DFT results

We ran LDA on ScTaC2 [R-3m, no. 166] and found that its volume is 11.3 Å³/atom.
We ran PBEsol on Ba5In [P4/mmm, no. 123] (biaxially strained by -2.4% in the (100) plane) (remark: without LO-TO splitting) and found that its highest zone-center phonon is 90 cm-1.
When Cu2HgSiSeS2Te [Cm, no. 8] is calculated with r²SCAN, the lowest optical phonon at the zone centre (negative if imaginary) is 21.40 cm⁻¹.
We ran RPA@r2SCAN on RhPt2Sn [P4/mmm, no. 123] and found that its formation energy is -0.44 eV/atom.
When ordered Cd0.5Zn0.5O [R3m, no. 160] is calculated with PBEsol, the lowest optical phonon at the zone centre (negative if imaginary) is 29.23 cm⁻¹ and the lattice thermal conductivity across the c axis at 300 K is 7.940 W/(m K).
When InGaZnO4 [R3m, no. 160] is calculated with PBEsol, the volume is 11.7 Å³/atom.
When ordered AlTe0.5Se0.5 [R3m, no. 160] is calculated with rev-vdW-DF2, the volume is 28.3 Å³/atom.
We ran DD-RSH-CAM+SOC on Ba2Cu3AgO4 [C2/m] (+2% uniaxial strain along [010]) and found that its calculated smallest direct gap is 3.563 eV.
We ran PET-OMAD-S (machine-learned potential) on ordered Cs2PtSTe0.5Se0.5 [Cm, no. 8] and found that its volume is 31.0 Å³/atom.
When Co2AlSi [P4/mmm, no. 123] is calculated with HSE06, the calculated band gap is 0.00 eV.
We ran MACE-MPA-0 (machine-learned potential) on B2 MnPd [Pm-3m, no. 221] (biaxially strained by -2.4% in the (001) plane) (remark: not the ground state) and found that its volume is 15.2 Å³/atom. When unstrained MnPd (Pm-3m) is measured, the volume is 15.63 Å³/atom (diffraction).
When Ga3AlN4 [R-3m] is calculated with PET-MAD-S 1.6 (machine-learned potential), the volume is 9.1 Å³/atom.